First-principles data

PbZnTe2 (P3m1, trigonal) by HSE06@PBE -> theoretical band gap 0.53 eV
Ga2S2Te (I4_1md, tetragonal), external pressure of 4 GPa by HSE06@PBE -> theoretical band gap 2.46 eV
AsSbSTe2, sheet by HSE03 -> theoretical band gap 1.17 eV
LiMgAs (F-43m), -0.75% uniaxial strain along [001] by MS2 -> theoretical band gap 1.60 eV
Sb6C5Se5 (Cm) by HSEsol -> theoretical band gap 0.00 eV
LiAuPbAl (F-43m) by DFT (PBEsol) -> theoretical band gap 0.00 eV
WMo3S3Se5 (P3m1, trigonal) by PBE+D3(BJ) -> theoretical band gap 0.22 eV
Ge3Si3N8 (Pm), +1.5% uniaxial strain along [100] by HSE06@PBE -> theoretical band gap 4.51 eV
β-Si3N4, +1.6% (0001) biaxial strain, out-of-plane dimension fixed by HSE06 hybrid DFT -> theoretical band gap 5.83 eV [measured: unstrained Si3N4 (amorphous): band gap 5.0 eV (approximate value)]
K2AgGaCl6 (Fm-3m) by DFT (PBEsol) -> theoretical band gap 0.61 eV
TiMo2ReS8 (Pmm2, orthorhombic), -1% biaxial strain parallel to (010) by DFT-LDA -> theoretical band gap 0.00 eV
CaTiO3 (P4mm, tetragonal) by GW (G0W0 from LDA) -> theoretical band gap 4.16 eV [measured: CaTiO3 (Pnma): band gap 3.4 eV (single crystal)]
Ta2HfNbV2C4 (Pm, monoclinic) by revTPSS -> theoretical band gap 0.00 eV
Fe2InO4 (R-3m), no spin by rSCAN -> theoretical band gap 0.00 eV
B2 LuIr (Pm-3m, cubic) by r2SCAN meta-GGA -> theoretical band gap 0.00 eV
cubic SrSnO3 (Pm-3m) by r²SCAN0 -> theoretical band gap 3.91 eV [measured: SrSnO3 (Pnma): optical gap 4.1 eV (roughly, an indirect gap, at an unstated temperature)]
CuO (P4_2/mmc, tetragonal), -2.25% biaxial strain parallel to (001) by r2SCAN meta-GGA -> theoretical band gap 0.00 eV
PtIn2 (Fm-3m, cubic) by PW91 -> theoretical band gap 0.00 eV
Cd3Se2Te (Cmc2_1, orthorhombic), uniaxial strain ∥ [100]: -2.4% by r2SCAN meta-GGA -> theoretical band gap 1.05 eV
GaAl5N3As3 (P3m1, trigonal), in the GaAl5N3P3 lattice by DFT (PBEsol) -> theoretical band gap 0.00 eV
rhombohedral KNbO3 (R3m) by HSE06@PBE -> theoretical band gap 4.28 eV
B2NSb (P-6m2, hexagonal) by HSEsol -> theoretical band gap 0.00 eV
SnMgSe2 (P4mm, tetragonal), external pressure of 3 GPa by PBE+D3(BJ) -> theoretical band gap 0.00 eV
NbNiAl2 (I-4m2), +4.5% shear strain between [110] and [001] by r2SCAN meta-GGA -> theoretical band gap 0.00 eV